Computed values

r2SCAN+D3(BJ) predicts that AgS2TaO7 [Cmcm] ((100) in-plane biaxial strain of -0.8%) has a longest distance from O to its first shell of neighbours of 1.923 Å.
MACE-MPA-0 (machine-learned potential) gives NaAg2YCl6 [R3] a bulk modulus of 27 GPa.
HSE06+BSE gives InSCl [R3m] a refractive index at 589 nm with excitons of 2.352.
HSE06 hybrid DFT gives SnGeTe3 [P-31m] (-2% biaxial strain in the (0001) plane) a theoretical band gap of 0.00 eV.
GW (G0W0 from PBE) predicts that zinc metasilicate [R32] has a theoretical band gap of 5.51 eV.
PBEsol+U+SOC predicts that KGdSSe [R3m] has a net moment of 1.74 μB/atom.
DFT-LDA predicts that HgPbSe [P3m1] (in the HgSnSe lattice) has a density of states within about 0.2 eV of the Fermi level of 0.198 states/eV per atom and a mean Fermi velocity of 7.367 10⁵ m/s.
r2SCAN meta-GGA gives BaIn [P-1] an energy of formation of -0.57 eV/atom.
HSE06 hybrid DFT gives Co5Ge [P-3m1] a theoretical band gap of 0.00 eV.
Experiment gives unstrained C12H4I4O2S4 (P-1) a volume of 17.76 Å³/atom (300 K, diffraction). r2SCAN+rVV10 predicts that C12H4I4O2S4 [P-1] (+0.5% biaxial strain in the (100) plane) has a volume of 16.7 Å³/atom.
PBE0@PBE predicts that Rb2Sn2O3 [R-3m] (+3.6% shear strain between [1-100] and [0001]) has a theoretical smallest direct gap of 2.309 eV.
r2SCAN meta-GGA gives Cs2ZnI4 [P21/m] a volume of 48.0 Å³/atom.
PBEsol+DMFT predicts that Pt12FeNi2 [I4/m] has a largest lasting moment of a d shell in the paramagnet of 2.801 μB and a largest instantaneous moment of a d shell of 2.965 μB.
MACE-MPA-0 (machine-learned potential) gives Ba4CoAu [C2/m] a shear modulus (Hill average) of 5.67 GPa, a Young's modulus (Hill average) of 14.65 GPa, a Poisson's ratio (Hill average) of 0.291, a longitudinal speed of sound in a polycrystal of 2.020 km/s, a transverse speed of sound in a polycrystal of 1.096 km/s and an elastic Debye temperature of 100.8 K.
DFT (PBEsol) gives KBrI6 [R-3m] (remark: doubtful) an extinction coefficient at 589 nm of 2.405.
r2SCAN meta-GGA gives V4CrSe4 [I4/m] a theoretical band gap of 0.30 eV.